{"compound": "rhombohedral ThPa2Hf2P5", "space_group": "R3m, #160", "method": "r2SCAN", "enthalpy of formation [eV/atom]": -1.47}
{"compound": "tetragonal ordered Sr0.5Ca0.5Ru2As2", "space_group": "P4/mmm, #123", "method": "r2SCAN", "enthalpy of formation [eV/atom]": -0.75}
{"compound": "tetragonal EuLu3Al4", "space_group": "I4/mmm, #139", "method": "PBE", "enthalpy of formation [eV/atom]": -0.34}
{"compound": "BaCa4Sb4", "space_group": "Cmce", "method": "r2SCAN+rVV10", "enthalpy of formation [eV/atom]": -1.13}
{"compound": "gamma-Fe2SiO4", "space_group": "Fd-3m", "expt.": "formation enthalpy = -1472 kJ/mol, or -2.179 eV/atom (298.15 K)", "method": "HSE06", "enthalpy of formation [eV/atom]": -2.15}
{"compound": "orthorhombic TiFeBN", "space_group": "Cmcm, #63", "method": "r2SCAN", "enthalpy of formation [eV/atom]": -1.08}
{"compound": "LaInTe2", "space_group": "R-3m", "method": "HSE06", "enthalpy of formation [eV/atom]": -1.23}
{"compound": "rhombohedral CoFe2TcO6", "space_group": "R32, #155", "method": "r2SCAN+U", "enthalpy of formation [eV/atom]": -1.62}
{"compound": "triclinic U5ON4", "space_group": "P-1, #2", "method": "r2SCAN", "enthalpy of formation [eV/atom]": -1.75}
{"compound": "triclinic H4P3O2Cl7", "space_group": "P1, #1", "method": "r2SCAN+D4", "enthalpy of formation [eV/atom]": -0.84}
{"compound": "monoclinic Cs3Mn4Fe2Sb6", "space_group": "C2/m, #12", "method": "r2SCAN", "enthalpy of formation [eV/atom]": -0.34}
{"compound": "monoclinic NbSn13", "space_group": "P2/m, #10", "method": "r2SCAN", "enthalpy of formation [eV/atom]": 0.11}